Computed values

formula & symmetry & system & method & remark & result & experiment \\
\hline
tetragonal Cr$_{5}$Ta$_{3}$ & P4/mmm, No. 123 & - & PET-OMat-S (machine-learned potential) & - & atomic volume 14.1 A^3/atom & - \\
tetragonal Pd$_{2}$Ta & I4/mmm, No. 139 & - & HSE06 hybrid DFT & - & electronic density of states near the Fermi level (within about 0.2 eV) 0.318 states/eV per atom; Fermi velocity averaged over the Fermi surface 5.894 10⁵ m/s; Voigt–Reuss–Hill shear modulus 72.42 GPa; Hill-averaged Young's modulus 196.4 GPa; elastic constant C$_{11}$ 279.5 GPa; elastic constant C$_{12}$ 244.1 GPa & - \\
orthorhombic GaIn$_{4}$P$_{4}$Sb & Imm2, No. 44 & - & DFT-LDA & doubtful: the gap is so narrow that the bands may be crossed or inverted & calculated bandgap 0.08 eV & - \\
BaHfP2O8 & P-3m1 & - & DFT (PBEsol) & - & elastic constant C$_{33}$ 82.39 GPa; elastic constant C$_{44}$ 43.15 GPa; Poisson's ratio (Voigt–Reuss–Hill average) 0.250; longitudinal wave speed c$_{L}$ in a polycrystal 5.205 km/s; v$_{t}$ (polycrystal) 3.003 km/s; elastic Debye temperature θ$_{D}$ 403.6 K & - \\
hexagonal InTa$_{4}$C$_{2}$P & P$\bar{6}$m2, No. 187 & - & HSE06 hybrid DFT & without LO-TO splitting & highest-frequency Γ mode without LO–TO splitting 670 cm-1 & - \\
rock-salt hafnium nitride & Fm$\bar{3}$m, No. 225 & uniaxial [111] strain of +1.6% & optB88-vdW & - & atomic volume 11.6 A^3/atom & unstrained HfN (Fm-3m): volume 11.53 Å³/atom (diffraction) \\
tetragonal Ni$_{2}$PtHf & P4/mmm, No. 123 & - & HSE12s & without LO-TO splitting & highest-frequency Γ mode without LO–TO splitting 230 cm-1 & - \\
In2Al2AsP3 & P3m1 & - & DFT (PBEsol) & - & E$_{form}$ -0.34 eV/atom & - \\
rhombohedral WV$_{2}$B$_{6}$ & R$\bar{3}$m, No. 166 & - & rSCAN & - & atomic volume 8.1 A^3/atom & - \\
BaMgBiH & P3m1 & - & MACE-MPA-0 (machine-learned potential) & - & lowest zone-center optical phonon frequency (negative if imaginary) 74.36 cm-1 & - \\
RbLiMgSe2 & I-4m2 & - & TASK & - & hole effective mass (harmonic mean over directions) 1.236 m_e & - \\
vacancy-ordered double perovskite Cs2ZrBr6 & Fm-3m & - & r2SCAN meta-GGA & - & unit-cell parameter a 10.99 Å; theoretical density 4.185 g/cc; average nearest-neighbor distance ⟨d$_{NN}$⟩ 2.916 Å & a = 10.91 Å (K2PtCl6 type) \\
trigonal InAl$_{5}$As$_{6}$ & P$\bar{3}$1m, No. 162 & - & DFT-LDA & - & electronic density of states near the Fermi level (within about 0.4 eV) 0.318 states/eV per atom & - \\
YRhPtZn & F-43m & - & DFT (PBEsol) & doubtful: the cell is unstable against strain in DFT & elastic constant C$_{11}$ 128.1 GPa; elastic constant C$_{12}$ 155.7 GPa; elastic constant C$_{44}$ 47.64 GPa & - \\
Ca2HfZrP4 & P2/m & - & PBEsol+U & - & electronic density of states near the Fermi level (within about 0.2 eV) 0.148 states/eV per atom & - \\
monoclinic arsenic telluride & - & under biaxial strain of +1% in the (001) plane & SCAN+rVV10 & - & atomic volume 28.9 A^3/atom & unstrained As2Te3 (C2/m): volume 28.25 Å³/atom (diffraction) \\
tetragonal PbGe$_{7}$ & I$\bar{4}$2m, No. 121 & - & PET-OMAD-S (machine-learned potential) & - & E$_{form}$ 0.09 eV/atom & - \\
BaGa3Al & I4mm & - & DFT (PBEsol) & - & lowest zone-center optical phonon frequency (negative if imaginary) 63.33 cm-1 & - \\
tetragonal CrHf$_{4}$ & I4/m, No. 87 & - & OFR2 & - & electronic density of states near the Fermi level (within about 0.2 eV) 1.239 states/eV per atom & - \\
tetragonal Al$_{3}$P$_{2}$As & I$\bar{4}$m2, No. 119 & - & DFT-LDA & - & hole effective mass (harmonic mean over directions) 0.307 m_e; Voigt–Reuss–Hill shear modulus 47.05 GPa; Hill-averaged Young's modulus 118.9 GPa; elastic constant C$_{11}$ 155.9 GPa; elastic constant C$_{12}$ 33.39 GPa & - \\
rhombohedral W$_{5}$Mo$_{2}$ & R$\bar{3}$m, No. 166 & - & HSE06 hybrid DFT & without LO-TO splitting & highest-frequency Γ mode without LO–TO splitting 250 cm-1 & - \\
cubic Sn$_{2}$Ag & Fm$\bar{3}$m, No. 225 & under biaxial strain of +1.6% in the (111) plane, other dimensions fixed & r2SCAN+SOC & doubtful & electronic density of states near the Fermi level (within about 0.2 eV) 0.506 states/eV per atom; Fermi velocity averaged over the Fermi surface 10.36 10⁵ m/s & - \\
tetragonal Ag$_{2}$MgGeS$_{4}$ & I$\bar{4}$2m, No. 121 & - & SCAN & - & E$_{form}$ -0.63 eV/atom & - \\
monoclinic HgSn$_{2}$O$_{2}$Cl$_{2}$ & C2/m, No. 12 & - & r2SCAN+rVV10 & - & mean distance between the mercury site and the 2 closest atoms 2.097 Å & - \\